DFT (r2SCAN) gives MoWIr6Ge8 in R3, No. 146 a cell volume per atom of 15 Å3/atom.
EAM (force field) gives NiCu4Al2 in R-3m, No. 166 (remark: doubtful: it relaxed to a cell whose proportions differ from the given one's by over 8%) a cell volume per atom of 13 Å3/atom.
DFT (PBEsol) predicts that PtCu6In in P-6m2, No. 187 has a cell volume per atom of 13 Å3/atom.
DFT (PBEsol) predicts that CoPd4Ni2Cu in P4mm (-1% biaxial strain in the (001) plane) has a cell volume per atom of 13 Å3/atom.
DFT (r2SCAN) predicts that CaSiF6 in R-3, No. 148 (ε_[0001] = +1%, uniaxial) (remark: doubtful: it relaxed to a cell whose proportions differ from the given one's by over 8%) has a cell volume per atom of 13 Å3/atom.
DFT (PBEsol) gives Hf6RuGa2 in P-62m, No. 189 (under 8 GPa pressure) a cell volume per atom of 18 Å3/atom.
SevenNet-l3i5 (machine-learned potential) gives LaIrRhPt3 in Imma, No. 74 a cell volume per atom of 19 Å3/atom.
DFT (PBEsol) gives TiAu2In in P4/mmm, No. 123 a cell volume per atom of 18 Å3/atom. In experiments on TiAu2In (Fm-3m), the volume is 17.38 Å³/atom (diffraction).
SevenNet-0 (machine-learned potential) gives Ta2VPd12 in I4/m a cell volume per atom of 15 Å3/atom.
rev-vdW-DF2 predicts that Mg2Pt9Pd in P4/mmm has a cell volume per atom of 15 Å3/atom.
DFT (PBEsol) predicts that RbPrS2 in R-3m (+0.75% biaxial strain in the (0001) plane) (remark: doubtful: the cell may not be fully relaxed) has a cell volume per atom of 28 Å3/atom. Measurements on unstrained RbPrS2 (R-3m) find a volume of 29.44 Å³/atom (293 K, diffraction).
rVV10 predicts that C2H8CdI2N4Se2 in P21/c, No. 14 has a cell volume per atom of 16 Å3/atom.